* C7H5BrSe2 (space group P21): rVV10 E_form 0.10 eV per atom
* RbGaBr6 (space group P1, triclinic): DFT-PBEsol E_form -1.06 eV per atom
* FePd9Zn2 (space group P4/mmm): DFT-PBEsol E_form -0.24 eV per atom
* L10 FePt (space group P4/mmm): RPA@PBEsol (remark: doubtful: it includes the strain energy of another functional's geometry) E_form -0.33 eV per atom [observed: formation enthalpy = -45.9 kJ/mol (give or take 0.02)]
* La2Bi2In2O (space group I4/mmm, tetragonal): DFT (r2SCAN) E_form -0.76 eV per atom
* Sr2Pd3CdBi4 (space group P-4m2, tetragonal): PET-MAD-S 1.6 (machine-learned potential) E_form -0.58 eV per atom
* C6H6IP (space group P21/m): rVV10 E_form -0.04 eV per atom
* Ti3IrPd2Ge2Si (space group Amm2): MS-B86bl E_form -0.83 eV per atom
* ordered Ga1.5Al1.5N2P (space group P3m1, trigonal): DFT (LDA) (remark: doubtful: it includes the strain energy of another functional's geometry) E_form -0.89 eV per atom
* Pt3Cu4 (space group R3m, rhombohedral): optPBE-vdW (remark: doubtful: it includes the strain energy of another functional's geometry) E_form -0.07 eV per atom
* AgCuS (silver copper sulfide) (space group Ima2, orthorhombic): rev-vdW-DF2 E_form -0.12 eV per atom
* Na5AuAs2 (space group R-3m, rhombohedral): DFT-PBEsol E_form -0.43 eV per atom
* Ti3S4Te2 (space group P-3m1, trigonal): HSE06+D3(BJ) (remark: doubtful: it includes the strain energy of another functional's geometry) E_form -1.30 eV per atom
* Nb2Zr2CN3 (space group R-3m): rev-vdW-DF2 E_form -1.39 eV per atom
* MoWB (space group P4/mbm, tetragonal): DFT-PBEsol E_form -0.34 eV per atom
* Ca2LaAg2Al7 (space group R-3m): TPSS (remark: doubtful: it includes the strain energy of another functional's geometry) E_form -0.35 eV per atom
* Y4ScSb5 (space group I4/m, tetragonal): hybrid DFT (HSE06) (remark: doubtful: it includes the strain energy of another functional's geometry) E_form -1.33 eV per atom
* Al7P2NSb4 (space group R3m): PET-OMat-S (machine-learned potential) E_form -0.17 eV per atom
* ordered GeS0.2Te0.8 (space group Imm2, orthorhombic): DFT-PBEsol E_form -0.10 eV per atom
* ZrMn6AlIn3Sn2 (space group P-6m2), spins ferromagnetic: optB88-vdW (remark: doubtful: it includes the strain energy of another functional's geometry) E_form 0.09 eV per atom
* ZrWCSi (space group R3m, rhombohedral): hybrid DFT (HSE06) (remark: doubtful: it includes the strain energy of another functional's geometry) E_form -0.33 eV per atom
* Mg3Pd4Sn2 (space group P-3m1, trigonal): hybrid DFT (HSE06) (remark: doubtful: it includes the strain energy of another functional's geometry) E_form -0.77 eV per atom
* Ga2Te2ClBr (space group P1), P1 order: r2SCAN+D3(BJ) E_form -0.77 eV per atom
* MgIn2Se4 (magnesium indium selenide) (space group R-3m, rhombohedral): mBEEF (remark: doubtful: it includes the strain energy of another functional's geometry) E_form -0.82 eV per atom